MS2 gives NaLiAs2Se4 (space group Cm) (2 + 2 superlattice) (remark: doubtful: it includes the strain energy of another functional's geometry) a formation enthalpy of -0.6 eV/atom.
GGA-PBEsol gives HfZrTi<sub>2</sub>Nb<sub>2</sub>N<sub>6</sub> (space group P3m1) (2 + 2 superlattice) a formation enthalpy of -1.7 eV/atom.
GGA-PBE predicts that LaScTa2O8 (space group Cm) (remark: doubtful: it includes the strain energy of another functional's geometry) has a formation enthalpy of -3.1 eV/atom.
SevenNet-l3i5 (machine-learned potential) predicts that MgZnSi<sub>2</sub>O<sub>6</sub> (space group P2/m) (2 + 2 superlattice) has a formation enthalpy of -2.3 eV/atom.
GGA-PBEsol gives AlInPBr (space group Pm) (2 + 2 superlattice) a formation enthalpy of -0.3 eV/atom.
GGA-PBEsol predicts that SiGeO<sub>4</sub> (space group F-43m) has a formation enthalpy of -2.2 eV/atom.
LDA predicts that an atomically thin sheet of InGaSe<sub>2</sub> (indium gallium selenide) has a formation enthalpy of -0.5 eV/atom.
GGA-PBEsol gives BaPd<sub>2</sub>As<sub>2</sub> (barium palladium arsenide) (space group C2/m) a formation enthalpy of -0.8 eV/atom.
MACE-MPA-0 (machine-learned potential) predicts that the Ni-Pd compound NiPd (space group P4/nmm) (2 + 2 superlattice) has a formation enthalpy of 0.0 eV/atom.
GGA-PBEsol gives Ni<sub>3</sub>Sn<sub>2</sub>Sb<sub>2</sub> (nickel tin antimonide) (space group Cm) a formation enthalpy of -0.3 eV/atom.
PET-OMAD-S (machine-learned potential) predicts that Mg<sub>3</sub>Sb<sub>2</sub>P<sub>4</sub> (space group P-43m) has a formation enthalpy of -0.1 eV/atom.
GGA-PBEsol gives the Co-Ag-Cu-Sn compound Co<sub>2</sub>AgCuSn<sub>4</sub> (space group P2/m) a formation enthalpy of 0.0 eV/atom.
SevenNet-l3i5 (machine-learned potential) gives ScAlO3 (space group Pm-3m) a formation enthalpy of -2.8 eV/atom.
GGA-PBEsol predicts that EuIn<sub>2</sub>Si<sub>2</sub> (europium indium silicide) (space group P4mm) has a formation enthalpy of 0.0 eV/atom.
PET-OMAD-S+D3(BJ) (machine-learned potential) gives RbNaLi<sub>2</sub>Se<sub>4</sub> (rubidium sodium lithium selenide) (space group P-6m2) (3 + 3 superlattice) a formation enthalpy of -0.7 eV/atom.
Experiment gives HfCo2 (Fd-3m) a formation enthalpy of -118 kJ/mol, or -0.408 eV per atom (by direct synthesis calorimetry). GGA-PBE predicts that C15 HfCo<sub>2</sub> has a formation enthalpy of -0.3 eV/atom.